Calculated properties

r²SCAN predicts that YInGa2N4 [I-4] has a lattice parameter a of 4.891 Å, a lattice parameter c of 9.269 Å, a density of 5.980 g/cm^3, a mean nearest-neighbour distance of 2.025 Å, a distance from indium to the closest atom in its first coordination shell of 2.181 Å and a longest center-to-vertex distance in the In coordination polyhedron of 2.181 Å.
r²SCAN predicts that NaCaLuH6 [P-6] has a lattice parameter a of 5.748 Å, a lattice parameter c of 3.382 Å, a density of 4.187 g/cm^3, a mean nearest-neighbour distance of 2.182 Å, a distance from sodium to the closest atom in its first coordination shell of 2.224 Å and a longest center-to-vertex distance in the Na coordination polyhedron of 2.224 Å.
HSE06 predicts that ordered Mg₀.₂₅Cd₀.₅Zn₀.₂₅O [Pm] has a lattice parameter a of 5.470 Å, a length of lattice vector b of 3.403 Å, a lattice parameter c of 5.988 Å, a density of 5.639 g/cm^3, a mean nearest-neighbour distance of 2.027 Å and a β angle of the conventional unit cell of 90.05 deg.
HSE06 gives InBNP [P3m1] a lattice parameter a of 3.348 Å, a lattice parameter c of 5.664 Å, a density of 5.151 g/cm^3, a mean nearest-neighbour distance of 1.816 Å, a distance from boron to the closest atom in its first coordination shell of 1.534 Å and a longest center-to-vertex distance in the B coordination polyhedron of 1.534 Å.
HSE06 gives Fr₂CuAgTiTe₄ [C222] a lattice parameter a of 6.592 Å, a length of lattice vector b of 15.60 Å, a lattice parameter c of 6.342 Å, a density of 5.988 g/cm^3 and a mean nearest-neighbour distance of 2.938 Å.
r²SCAN predicts that In4GaAs5 [Imm2] (-2% uniaxial strain along [100]) has a lattice parameter a of 4.170 Å, a length of lattice vector b of 21.30 Å, a lattice parameter c of 6.079 Å, a density of 5.556 g/cm^3, a mean nearest-neighbour distance of 2.560 Å and a distance from arsenic to the closest atom in its first coordination shell of 2.462 Å.
r²SCAN predicts that TeO3 [R-3c] (-0.8% uniaxial strain along [0001]) has a lattice parameter a of 4.954 Å, a lattice parameter c of 12.96 Å, a density of 6.354 g/cm^3, a mean nearest-neighbour distance of 1.912 Å, a distance from tellurium to the closest atom in its first coordination shell of 1.912 Å and a longest center-to-vertex distance in the Te coordination polyhedron of 1.912 Å. Experimentally, unstrained TeO3 (R-3c) has a = 4.9, c = 13.02 Å (powder X-ray diffraction) and a density of 5.08 g/cm³ (288 to 298 K).
r²SCAN predicts that TaNbWSi₆ [Fmm2] has a lattice parameter a of 4.605 Å, a length of lattice vector b of 8.032 Å, a lattice parameter c of 13.79 Å, a density of 8.159 g/cm^3 and a mean nearest-neighbour distance of 2.646 Å.
r²SCAN predicts that SnTe₃ [P4/mmm] has a lattice parameter a of 4.465 Å, a lattice parameter c of 6.498 Å, a density of 6.430 g/cm^3 and a mean nearest-neighbour distance of 3.157 Å.
r²SCAN gives tantalum diarsenide [C2/m] a lattice parameter a of 9.370 Å, a length of lattice vector b of 3.419 Å, a lattice parameter c of 7.804 Å, a density of 10.12 g/cm^3, a mean nearest-neighbour distance of 2.603 Å and a β angle of the conventional unit cell of 119.8 deg. In the lab, it shows a = 9.338, b = 3.385, c = 7.757 Å (monoclinic NbAs2-type, single crystal, 300 K, single-crystal X-ray diffraction, on the paper's own axes) and a density of 10.34 g/cm³ (NbAs2 type, X-ray density, X-ray diffraction).
r²SCAN predicts that SrIr₂Ge₂ [Fmmm] has a lattice parameter a of 5.935 Å, a length of lattice vector b of 5.938 Å, a lattice parameter c of 10.81 Å, a density of 10.77 g/cm^3, a mean nearest-neighbour distance of 2.626 Å and a Sr–neighbour distance averaged over the 16 closest atoms of 3.356 Å.
r²SCAN predicts that AlB2-type ScZn₂ has a lattice parameter a of 4.307 Å, a lattice parameter c of 3.193 Å, a density of 5.688 g/cm^3, a mean nearest-neighbour distance of 2.643 Å, a distance from zinc to the closest atom in its first coordination shell of 2.487 Å and a longest center-to-vertex distance in the Zn coordination polyhedron of 2.487 Å.
r²SCAN gives Al2S2Se [I41md] a lattice parameter a of 6.863 Å, a lattice parameter c of 10.43 Å, a density of 2.664 g/cm^3, a mean nearest-neighbour distance of 2.287 Å and a Se–neighbour distance averaged over the 2 closest atoms of 2.337 Å.
r²SCAN predicts that Cd₂Sc₃InO₈ [R3̄m] ((0001) plane strained biaxially by -2.4%) has a lattice parameter a of 6.239 Å, a lattice parameter c of 16.03 Å, a density of 5.553 g/cm^3, a mean nearest-neighbour distance of 2.117 Å, a distance from oxygen to the closest atom in its first coordination shell of 2.097 Å and a longest center-to-vertex distance in the O coordination polyhedron of 2.182 Å.
r²SCAN predicts that YSc₃O₈ [Cm] ((010) plane strained biaxially by +0.8%) has a lattice parameter a of 12.96 Å, a length of lattice vector b of 3.431 Å, a lattice parameter c of 6.674 Å, a density of 4.337 g/cm^3, a mean nearest-neighbour distance of 1.907 Å and a distance from scandium to the closest atom in its first coordination shell of 2.061 Å.
r²SCAN predicts that CuAgHgSnS₄ [I4̄] ((001) plane strained biaxially by +1.5%) has a lattice parameter a of 5.823 Å, a lattice parameter c of 10.90 Å, a density of 5.564 g/cm^3, a mean nearest-neighbour distance of 2.384 Å, a distance from tin to the closest atom in its first coordination shell of 2.443 Å and a longest center-to-vertex distance in the Sn coordination polyhedron of 2.443 Å.
r²SCAN gives weberite-type La3TaO7 [Cmcm] (-0.5% uniaxial strain along [100]) a lattice parameter a of 11.14 Å, a length of lattice vector b of 7.596 Å, a lattice parameter c of 7.792 Å, a density of 7.147 g/cm^3, a mean nearest-neighbour distance of 2.159 Å and a distance from tantalum to the closest atom in its first coordination shell of 1.990 Å.
PBEsol gives YbMn2Sb2 [P-3m1] a lattice parameter a of 4.338 Å, a density of 7.534 g/cm^3 and a mean nearest-neighbour distance of 2.693 Å. In experiments on it, a = 4.526, c = 7.445 Å (X-ray diffraction).
r²SCAN predicts that ordered AlP₀.₄As₀.₄Sb₀.₂ [R3m] (1.5 GPa) has a lattice parameter a of 3.998 Å, a lattice parameter c of 49.13 Å, a density of 3.431 g/cm^3, a mean nearest-neighbour distance of 2.416 Å, a distance from arsenic to the closest atom in its first coordination shell of 2.443 Å and a longest center-to-vertex distance in the As coordination polyhedron of 2.447 Å.
r2SCAN+rVV10 gives SnTiS₂Se₂ [P3m1] a lattice parameter a of 3.626 Å, a lattice parameter c of 24.20 Å, a density of 4.684 g/cm^3, a mean nearest-neighbour distance of 2.545 Å, a distance from sulfur to the closest atom in its first coordination shell of 2.443 Å and a longest center-to-vertex distance in the S coordination polyhedron of 2.566 Å.
r²SCAN predicts that yttrium dicarbide [C2/m] has a lattice parameter a of 5.164 Å, a length of lattice vector b of 5.081 Å, a lattice parameter c of 6.136 Å, a density of 4.734 g/cm^3, a mean nearest-neighbour distance of 1.688 Å and a β angle of the conventional unit cell of 100.2 deg. As measured, YC2 (I4/mmm) has a density of 4.58 g/cm³ (X-ray density).
HSE06 gives ordered AgAlS₀.₅Te₁.₅ [C2] (1.5 GPa) a lattice parameter a of 12.87 Å, a length of lattice vector b of 6.238 Å, a lattice parameter c of 6.113 Å, a density of 5.185 g/cm^3, a mean nearest-neighbour distance of 2.468 Å and a mean distance between the aluminum site and the 4 closest atoms of 2.518 Å.
r²SCAN gives HfNbTa2Ge2 [Cmcm] (at 5 GPa) a lattice parameter a of 5.362 Å, a length of lattice vector b of 14.41 Å, a lattice parameter c of 5.365 Å, a density of 12.48 g/cm^3, a mean nearest-neighbour distance of 2.687 Å and a distance from hafnium to the closest atom in its first coordination shell of 2.693 Å.
r²SCAN gives ordered Mg₀.₂Cd₀.₄Hg₀.₄Te [R3m] ((0001) plane strained biaxially by +1%) a lattice parameter a of 4.682 Å, a lattice parameter c of 56.07 Å, a density of 6.030 g/cm^3, a mean nearest-neighbour distance of 2.837 Å, a distance from tellurium to the closest atom in its first coordination shell of 2.807 Å and a longest center-to-vertex distance in the Te coordination polyhedron of 2.861 Å.